Calculated properties

Formula; Symmetry; expt.; Method; Remark; Result
BiInNi2Ti2; I-42d, No. 122; -; hybrid DFT (HSE06); -; "calculated least direct gap 0.52 eV; calculated band gap with spin-orbit coupling 0.51 eV; calculated least direct gap with spin-orbit coupling 0.51 eV"
PuPbLi2S4; P2/m, No. 10; -; hybrid DFT (HSE06); -; calculated least direct gap 0.86 eV
AgLi2GeF8; Cmmm, No. 65; -; hybrid DFT (HSE06); -; calculated least direct gap 3.08 eV
C2H3O7PU; P21/c, No. 14; -; r2SCAN+rVV10; -; "calculated least direct gap 2.46 eV; calculated band gap with spin-orbit coupling 2.26 eV"
VNa3K3Br8; R-3m, No. 166; -; hybrid DFT (HSE06); -; calculated least direct gap 4.10 eV
HgCeRbSe3; Cmcm, No. 63; -; r2SCAN+rVV10; -; "calculated least direct gap 0.51 eV; calculated band gap with spin-orbit coupling 0.42 eV"
ZnCu2O3; Pmmn, No. 59; -; hybrid DFT (HSE06); -; calculated least direct gap 3.67 eV
C9H9CrNO7; Cc, No. 9; -; r2SCAN+rVV10; -; calculated least direct gap 2.87 eV
C10H8Er2N4O14S; C2/c, No. 15; -; r2SCAN+rVV10; 4f levels left out; calculated least direct gap 3.76 eV
VCs2I5; Fmm2, No. 42; -; hybrid DFT (HSE06); -; "calculated least direct gap 1.95 eV; calculated band gap with spin-orbit coupling 1.87 eV"
CdHg3Se4; Pmn21, No. 31; -; hybrid DFT (HSE06); -; "calculated least direct gap 0.29 eV; calculated band gap with spin-orbit coupling 0.17 eV; calculated least direct gap with spin-orbit coupling 0.17 eV"
MgV3O13P3; P21/m, No. 11; -; hybrid DFT (HSE06); -; calculated least direct gap 2.47 eV
BaSbO3; R-3, No. 148; BaSbO3 (breathing-distorted cubic perovskite, Fm-3m): smallest direct gap 2.54 eV (powder, 300 K, diffuse reflectance spectroscopy); hybrid DFT (HSE06); -; "calculated least direct gap 2.73 eV; calculated band gap with spin-orbit coupling 1.51 eV; calculated least direct gap with spin-orbit coupling 2.71 eV"
AlInSr2Se5; Cmc21, No. 36; -; hybrid DFT (HSE06); -; "calculated least direct gap 2.18 eV; calculated band gap with spin-orbit coupling 2.08 eV"
HfMn2F8; C2/m, No. 12; -; hybrid DFT (HSE06); -; "calculated least direct gap 5.88 eV; calculated band gap with spin-orbit coupling 5.81 eV"
NaBa3RuO6; R-3c; -; hybrid DFT (HSE06); -; calculated least direct gap 2.95 eV